Computed values

Compound, Space group, System, Functional, Remark, Result, measured
La3HfSc2Ga6, Cmmm, -, revTPSS, -, average DOS within approximately ±0.4 eV of the Fermi level 0.667 states/eV per atom, -
AlB2-type CrB2, P6/mmm, -, r²SCAN+SOC, -, calculated bandgap 0.0 eV, "band gap = 0 eV (a metal, no gap)"
InGa5P3Sb3, P3m1, at 3 GPa, GAM, "doubtful: differences from other cells or methods may come from unequal k-meshes, smearings or other settings", lowest optical phonon frequency at Γ (imaginary shown as negative) 12.80 cm⁻¹, -
V2AgGa, P4/mmm, -, DFT (PBEsol), without LO-TO splitting, top zone-centre optical mode 276 cm⁻¹, -
Ba2SH2, P-3m1, -, SCAN+rVV10, -, mean atomic volume 26 A^3/atom, -
orthorhombic KNbO3, -, "+1.6% (010) biaxial strain, out-of-plane dimension fixed", HSE06 hybrid DFT, -, calculated bandgap 3.5 eV, -
Ba3InO5, I4/mcm, -, DFT (PBEsol), -, E_f -2.2 eV atom⁻¹, -
CuC2N2Se2, P-1, -, DFT (PBEsol), -, maximum site-projected spin moment 0.399 μB, -
Sc4Ga5Si3, Cm, -, PET-OMAD-S (machine-learned potential), -, ΘD (elastic) 349.0 K, -
Lu2Pd2PBiO2, P4mm, -, DFT (PBEsol), -, calculated bandgap 0.0 eV, -
HfSn3O8, Pmmm, -, rVV10, -, calculated bandgap 1.6 eV, -
ZnCd2HgS3Se, Pm, -, Stillinger-Weber (force field), -, bulk modulus B 66 GPa, -
TiGaAl, P4/nmm, -, DFT (PBEsol), -, mean atomic volume 16 A^3/atom, -
FrAgO2, Cmcm, -, DFT (PBEsol), -, static dielectric constant ε0 7, -
MgZn5Se6, P3m1, -, DFT (PBEsol), -, ΘD (elastic) 262.9 K, -
V2MnRu3, P4/mmm, -, DFT (PBEsol), not the ground state, average DOS within approximately ±0.4 eV of the Fermi level 0.952 states/eV per atom; spin polarization near the Fermi level 23.90 %; maximum site-projected spin moment 3.404 μB, -